Simulation summary

DFT (r2SCAN) run on In2Ga4SeS5, sheet finished: lattice constant a = 3.712 Å, lattice constant b = 19.32 Å, height between the outermost atoms = 5.144 Å
DFT (r2SCAN) run on rhombohedral TaYC2 (R-3m), (11-20) surface, 9.7 Å thick layer finished: density of states within about 0.2 eV of the Fermi level = 0.156 states/eV per atom
DFT-PBE run on monoclinic ordered In0.75Ga0.25Sb (Cm) finished: lattice constant a = 15.32 Å, lattice constant b = 4.628 Å, lattice constant c = 7.992 Å, density = 5.367 g/cm³, mean distance to the nearest neighbour = 2.785 Å, β of the conventional cell = 100.1 °
DFT-PBE run on cubic copper (Fm-3m) finished: volume = 12.0 Å³/atom; vs expt.: volume 11.81 Å³/atom (diffraction)
PW91 run on rhombohedral Ga2CS (R3m), neutral point defect V_Ga (4-fold site), 28-atom supercell, elemental reference states (remark: doubtful: it includes the strain energy of another functional's geometry) finished: defect formation energy = 2.65 eV
DFT-PBEsol run on hexagonal ordered W0.4Mo0.6N (P-6m2) finished: lattice constant a = 2.845 Å, lattice constant c = 14.27 Å
revPBE run on MoPt2-type Pt2V (Immm), (010) surface, 9.6 Å thick layer finished: work function = 4.64 eV
PET-OMat-S (machine-learned potential) run on hexagonal WNbS4 (P-6m2), point defect Sb_Nb, substitution level 1/4 (remark: doubtful: it includes the strain energy of another functional's geometry) finished: substitution energy = 4.85 eV
hybrid DFT (HSE06) run on tetragonal MgTe3 (P-421m), (100) surface, 15.5 Å thick layer (remark: doubtful: the cells may differ in a second way, such as a distortion that only some of them made, so their differences needn't come from the stated change) finished: calculated smallest direct gap = 0.642 eV
DFT-PBEsol run on C15 ZrV2 (Fd-3m), Hf substituting for Zr, 1 in 8 finished: lattice constant a = 7.253 Å, mean distance from the doped site to its 16 nearest neighbours = 3.024 Å, change in volume per atom = -0.209 %
DFT-PBE run on MgLi6Cl8 Suzuki phase, neutral point defect V_Cl (6-fold site), simulation box of 30 atoms finished: calculated widest gap near the Fermi level = 3.784 eV, calculated gap between filled and empty levels = 0.321 eV
DFT (r2SCAN) run on CdSnSb2 (I-42d), Au substituting for Cd, under +0.75% of biaxial strain in the (001) plane, 1 in 8 (remark: doubtful: it includes the strain energy of another functional's geometry) finished: substitution energy = 0.47 eV
r2SCAN+D3(BJ) run on rhombohedral ordered WS1.5Se0.5 (R3m) finished: lattice constant a = 3.202 Å, lattice constant c = 37.66 Å
HSE06@PBE run on rocksalt aluminium nitride, (001) surface, 14.2 Å thick layer finished: calculated band gap = 4.44 eV; vs expt.: bulk AlN (wurtzite, P63mc): band gap 6.1 eV (0 K)
vdW-DF run on monoclinic ordered Ge0.75Si0.25 (C2/m), (100) surface, H-passivated thin film, t = 6.5 Å (remark: doubtful: it includes the strain energy of another functional's geometry) finished: surface energy relative to the bulk and H2 molecules = 0.288 J/m²
DFT-PBE run on tetragonal ordered Bi2Zn0.5Cd0.5S4 (I-4) finished: volume = 26.8 Å³/atom
WC run on orthorhombic Cd3SSe2 (Imm2), (010) surface, 19.1 Å thick layer (remark: doubtful: it includes the strain energy of another functional's geometry) finished: surface energy = 0.33 J/m2
DFT-PBEsol run on α-cristobalite-like CO2 (P41212), (100) surface, 6.1 Å film finished: ionization energy = 9.37 eV
DFT (r2SCAN) run on Pd4S (P-421c), (100) surface, 7.7 Å film finished: density of states within about 0.2 eV of the Fermi level = 0.557 states/eV per atom
DFT-PBEsol run on rhombohedral MnGeCl6 (R3), sheet, layer count 2 finished: largest spin moment on one atom = 4.270 μB
DFT (LDA) run on rhombohedral Bi (R-3m), Sn substituting for Bi, 12.5% Sn finished: density of states within about 0.4 eV of the Fermi level = 0.395 states/eV per atom
DFT-PBE run on tetragonal Ti2PbBaO6 (I4mm), point defect N_O (next to 1 Ti), substitution level 1/18 finished: lattice constant a = 5.513 Å, lattice constant c = 9.221 Å, mean distance from the doped site to its nearest neighbour = 1.848 Å, change in volume per atom = -0.316 %
DFT-PBE run on trigonal AlGaInP3 (P3m1) (remark: doubtful) finished: mean electronic relative permittivity = 10.05
DFT-PBEsol run on MnBi (P63/mmc), (10-10) surface, 7.5 Å film finished: net moment = 1.83 μB/atom
DFT-PBE run on monoclinic ordered In0.375Ga0.5Al0.125P (Pm), neutral point defect V_In (site 1 of 3), simulation box of 32 atoms finished: mean outward shift of the defect site's first shell of neighbours = -0.102 Å, largest shift of a host atom = 0.326 Å
DFT-PBEsol run on rhombohedral ordered MgGa0.5Al1.5O4 (R-3m) finished: volume = 9.8 Å³/atom
DFT-PBE run on B1 hafnium(III) nitride, (001) surface, 11.2 Å thick layer finished: work function = 2.17 eV; vs expt.: HfN (Fm-3m): work function 3.7 eV
DFT-PBEsol run on orthorhombic ordered Hf0.5Ti0.5GeSi (F222), (110) surface, 8.6 Å thick layer finished: density of states within about 0.2 eV of the Fermi level = 0.611 states/eV per atom
HSE06@PBE run on GeSi3 (Pmn21), (100) surface, 3.9 Å film, hydrogen-capped finished: ionization energy = 5.44 eV
DFT-PBEsol run on B1 hafnium(IV) carbide, point defect S_C, substitution level 1/27 finished: density of states within about 0.4 eV of the Fermi level = 0.159 states/eV per atom
DFT-PBE run on hexagonal ordered Mg1.5Zn0.5In (P-62m), (010) surface, 5.0 Å thick layer finished: mean distance to the nearest neighbour = 2.988 Å, distance between the film's outermost nuclei = 3.388 Å, shortest distance between two atoms = 2.926 Å
DFT-PBEsol run on monoclinic Al6NbTi (C2/m), neutral point defect V_Al (next to 8 Al, 1 Nb and 3 Ti), 24-atom supercell, elemental reference states finished: defect formation energy = 2.80 eV